Computed values

compound; space group; system; experiment; functional; calculated lowest direct band-gap energy E_dir [eV]
potassium oxide K₂O; Pnma; -; -; optB88-vdW; 2.338
CdAgGaSe₂S; P1; on the lattice of MgAgGaSe2S; -; HSE06; 1.198
platinum tin sulfide PtSn₃S₈; R3̄m; -; -; DD-r²SCANH; 2.215
potassium indium bromide K₃InBr₄; I4/mmm; +3.6% biaxial strain in the (001) plane, other dimensions held; -; GW (G0W0 from PBEsol); 4.174
wurtzite ZnS; P63mc; +2% biaxial strain in the (10-10) plane, other dimensions held; unstrained ZnS (2H, P63mc): band gap 3.91 eV (2 K, gap at Gamma); M06-2X; 5.849
ruthenium bismuth selenide RuBiSe; P2₁/c; -; -; CAM-B3LYP; 3.623
Lu₄N₂O₃; C2/m; -; -; HSE06; 3.285
gamma-Mg₂GeO₄; -; +1.2% uniaxial strain along [001]; Mg2GeO4 (spinel, Fd-3m): optical gap 5.1 eV (film, spectroscopic ellipsometry); r2SCAN; 4.001
HfTeS₄; C2/m; -; -; r²SCAN+D3(BJ); 1.161
KTaO3; Pm-3m; +3.6% shear strain between [001] and [110]; unstrained KTaO3 (Pm-3m): smallest direct gap 4.15 eV (295 K, spectroscopic ellipsometry); DD-RSH-CAM; 5.174
cadmium zinc sulfide Cd₂ZnS₃; P3m1; -; -; HISS+SOC; 2.739
ordered Cd₀.₅Hg₀.₅Te; R3m; -; -; HSE06; 0.523
Tl₃SO₄F; P4̄3m; -; -; vdW-DF3-opt2; 3.090
ordered Mg₁.₅Zn₀.₅SiO₄; Cm; +3% uniaxial strain along [001], other dimensions held; -; TASK; 5.517
ordered Ga₀.₂₅Al₀.₇₅N; P4̄m2; -3.6% biaxial strain in the (001) plane, other dimensions held; Ga0.25Al0.75N (alloy, wurtzite, P63mc): band gap 5.25 eV (film, 300 K, deep-UV photoluminescence); sX-LDA; 4.466
lead hafnium oxide PbHfO₃; R3m; -; PbHfO3 (perovskite, Pbam): band gap 3.4 eV (optical measurement); GLLB-SC; 5.309